{"formula": "ordered In0.6Al0.4As0.2Sb0.8", "sg": "R3m, No. 160", "case": "biaxially strained by -1% in the (0001) plane", "xc": "DFT (r2SCAN)", "strain component in the direction normal to (0001) [%]": 0.551}
{"formula": "ordered RbBr0.75I0.25", "sg": "Cmmm, No. 65", "xc": "DFT (r2SCAN)", "remark": "without LO-TO splitting", "highest-frequency Γ mode without LO–TO splitting [1/cm]": 96}
{"formula": "SrSnHgO2Br2", "sg": "Cm, No. 8", "xc": "DFT (PBEsol)", "static ε_r": 17.5}
{"formula": "TaHf2MoCo2", "sg": "Fmm2", "xc": "DFT (r2SCAN)", "bulk resistivity at room temperature [uOhm cm]": 136.1}
{"formula": "ordered Mo0.75W0.25", "sg": "Fm-3m, No. 225", "xc": "PET-OMat-S (machine-learned potential)", "remark": "without LO-TO splitting", "highest-frequency Γ mode without LO–TO splitting [1/cm]": 223}
{"formula": "AlB2As3", "sg": "I-4m2, No. 119", "case": "at p = 7.5 GPa", "xc": "DFT (r2SCAN)", "remark": "without LO-TO splitting", "highest-frequency Γ mode without LO–TO splitting [1/cm]": 698}
{"formula": "dehydroxylated pyrophyllite (Al2Si4O11)", "sg": "P-1, No. 2", "case": "-0.75% [010] uniaxial strain", "xc": "SevenNet-l3i5+D3(BJ) (machine-learned potential)", "minimum optical phonon frequency ω_min at the Γ point (imaginary modes negative) [1/cm]": 52.91}
{"formula": "CdZn2S3", "sg": "Imm2, No. 44", "xc": "Stillinger-Weber (force field)", "V/N [A^3/atom]": 21.3}
{"formula": "MnSiAl", "sg": "P42/mmc, No. 131", "xc": "hybrid DFT (HSE06)", "remark": "doubtful", "C44 [GPa]": 73.42, "Poisson's ratio (Voigt–Reuss–Hill average)": 0.133, "aggregate compressional wave velocity V_P [km s⁻¹]": 4.365, "S-wave velocity of the polycrystalline material [km s⁻¹]": 2.840, "θ_D from elastic constants [K]": 367.9}
{"formula": "Nb", "sg": "Fddd, No. 70", "case": "at p = 3 GPa", "xc": "hybrid DFT (HSE06)", "V/N [A^3/atom]": 17.9, "expt.": "Nb (Im-3m) at ambient pressure: volume = 18.56 Å³/atom (diffraction)"}
{"formula": "PdNi5", "sg": "P-6m2", "xc": "PBEsol+DMFT", "largest paramagnetic-state d-shell local moment at long times [μ_B]": 0.468, "largest equal-time local magnetic moment of any d shell [μ_B]": 1.050, "effective mass enhancement": 2.547}
{"formula": "Fr2MoAgCl6", "sg": "Fm-3m, No. 225", "xc": "DFT (PBEsol)", "theoretical bandgap [eV]": 0.70}
{"formula": "CsGaAsH", "sg": "P3m1, No. 156", "case": "in the CsGaPH lattice", "xc": "M06", "theoretical direct gap E_g,dir [eV]": 2.566}
{"formula": "Hf2Ti2N4SO", "sg": "Amm2, No. 38", "xc": "HISS+SOC", "theoretical bandgap [eV]": 2.23}
{"formula": "YFeO3", "sg": "R-3c, No. 167", "case": "in the LaFeO3 lattice", "xc": "DFT (PBEsol)", "magnetic moment per atom [μB/atom]": 0.63}
{"formula": "Pt3In2Cu", "sg": "P-3m1", "xc": "PET-OMAD-S (machine-learned potential)", "remark": "without LO-TO splitting", "highest-frequency Γ mode without LO–TO splitting [1/cm]": 229}
{"formula": "Mn3Pt", "sg": "Pm-3m, No. 221", "xc": "rMS-RPBEl", "remark": "doubtful", "V/N [A^3/atom]": 12.0}
{"formula": "Ta2Ga5Co", "sg": "C222, No. 21", "xc": "PBEsol+DMFT", "largest paramagnetic-state d-shell local moment at long times [μ_B]": 0.812, "largest equal-time local magnetic moment of any d shell [μ_B]": 1.622, "effective mass enhancement": 1.717}
{"formula": "PtSe2", "sg": "R-3m, No. 166", "case": "at p = 1 GPa", "xc": "r²SCAN+D3(BJ)", "a [Å]": 3.681, "c lattice constant [Å]": 16.83, "ρ [g/cm³]": 8.906, "⟨d_NN⟩ [Å]": 2.503, "shortest Se–X distance (X in the first shell) [Å]": 2.503, "distance from selenium to the furthest atom in its first coordination sphere [Å]": 2.503, "expt.": "PtSe2 (P-3m1) at ambient pressure: density = 9.53 g/cm³"}
{"formula": "ScBC", "sg": "P63/mmc, No. 194", "xc": "DFT (r2SCAN)", "ΔE_f [eV atom⁻¹]": -0.71}
{"formula": "TaCo2Al", "sg": "P4/mmm, No. 123", "xc": "DFT (r2SCAN)", "remark": "without LO-TO splitting", "highest-frequency Γ mode without LO–TO splitting [1/cm]": 357}
{"formula": "Ir5Ru3", "sg": "P4/mmm", "xc": "r²SCAN+rVV10", "V/N [A^3/atom]": 13.8}
{"formula": "Ti3Au", "sg": "P4/mmm, No. 123", "case": "biaxially strained by +1% in the (001) plane", "xc": "hybrid DFT (HSE06)", "V/N [A^3/atom]": 17.2, "expt.": "unstrained Ti3Au (Pm-3m): volume = 17.83 Å³/atom (diffraction)"}
{"formula": "Sr2MgAl", "sg": "R3m, No. 160", "xc": "r²SCAN+SOC", "V/N [A^3/atom]": 39.8}
{"formula": "titanite-type CaAlSiO4F", "xc": "DFT (PBEsol)", "ΔE_f [eV atom⁻¹]": -3.22, "expt.": "formation enthalpy = -2733 kJ/mol (298.15 K, thermodynamic retrieval using the calorimetric entropy)"}
{"formula": "ScSbO4", "sg": "I41/a, No. 88", "xc": "DFT (PBEsol)", "reciprocal of the direction-averaged inverse hole effective mass [m0]": 2.383}
{"formula": "ZnIn", "sg": "P63/mmc, No. 194", "xc": "DFT (PBEsol)", "density of states within about 0.2 eV of the Fermi energy [states/eV per atom]": 0.309, "mean Fermi speed [10⁵ m/s]": 12.06, "Drude ħω_p (rms average over x, y and z) [eV]": 8.283, "Drude plasma frequency for light polarized in the basal plane [eV]": 8.406, "ħω_p,c [eV]": 8.031, "product of resistivity and electron mean free path, averaged over directions [10⁻¹⁶ Ω m²]": 9.684}
{"formula": "KCu4P3", "sg": "R-3m", "xc": "DFT (PBEsol)", "V/N [A^3/atom]": 16.9}
{"formula": "BaPdInAl2", "sg": "I4mm, No. 107", "xc": "DFT (r2SCAN)", "density of states within about 0.2 eV of the Fermi energy [states/eV per atom]": 0.468, "Drude ħω_p (rms average over x, y and z) [eV]": 4.834, "Drude plasma frequency for light polarized in the basal plane [eV]": 5.065, "ħω_p,c [eV]": 4.336, "product of resistivity and electron mean free path, averaged over directions [10⁻¹⁶ Ω m²]": 14.86, "bulk resistivity × MFP, basal plane [10⁻¹⁶ Ω m²]": 13.21}
{"formula": "Al6BSb7", "sg": "R3m, No. 160", "xc": "PET-OMat-S (machine-learned potential)", "minimum optical phonon frequency ω_min at the Γ point (imaginary modes negative) [1/cm]": 28.83}
{"formula": "B19 VPt", "case": "-1.6% [010] uniaxial strain", "xc": "DFT (PBEsol)", "V/N [A^3/atom]": 13.7, "expt.": "unstrained VPt (P4/mmm): volume = 14.08 Å³/atom (diffraction)"}
{"formula": "Mg2GeZnO4", "sg": "Pmm2, No. 25", "xc": "RS-DDH", "theoretical bandgap [eV]": 2.79}